DFT results

formula	symmetry	system	method	result	expt.
La4Si4O13	Pc, #7	-	DFT-r2SCAN	V/N 14.6 Å³/atom	-
copper germanate (CuGeO3)	P2/m, #10	-	r²SCAN+U+rVV10	V/N 12.6 Å³/atom	CuGeO3 (Pmma): volume = 11.98 Å³/atom (diffraction)
Be5Sb2Te4	I41/amd, #141	-	DFT-HSE06	calculated smallest direct band-gap energy Eg,dir 1.79 eV; calculated Eg^SOC 1.32 eV	-
Sc12Co6Ge	Im-3, #204	-	DFT-r2SCAN	site magnetic moment (max.) 0.71 Bohr magnetons; magnetic polarization J 0.02 T; magnitude of the spin polarisation of the Fermi-level density of states 16 %; FM stabilisation energy against the most favourable competing order 7 meV per magnetic atom	-
(110) Sc2HfN3 surface	P4/nmm, #129	-	DFT-r2SCAN	specific surface energy 1.51 J m⁻²	-
(100) SrHgCd2GeS6 surface	Cc, #9	-	DFT-r2SCAN	specific surface energy 0.40 J m⁻²	-
(013) Th2MoTc2CoSi4 surface	Ibam, #72	-	DFT-r2SCAN	specific surface energy 1.74 J m⁻²	-
LuNb3O6	R-3	-	DFT-r2SCAN	formation energy per atom -2.86 eV per atom	-
zinc-blende InP	F-43m	-	DFT-HSE06	calculated smallest direct band-gap energy Eg,dir 1.42 eV	band gap = 1.34 eV (zinc blende, 300 K)
BaRu2Sb2	I4/mmm, #139	-	r²SCAN+rVV10	density of states at the Fermi energy 0.318 per eV per atom	-
CsCuTiSeS2	Cmc21, #36	-	r²SCAN+rVV10	G 22 GPa; modulus of elasticity 54 GPa	-
Li2ZnGeSe2S2	Pmn21	(010) surface, against: water	HSE06, as a correction to r²SCAN+rVV10	IP (HSE06) 6.25 eV; E_vac − EC (HSE06) 3.19 eV	-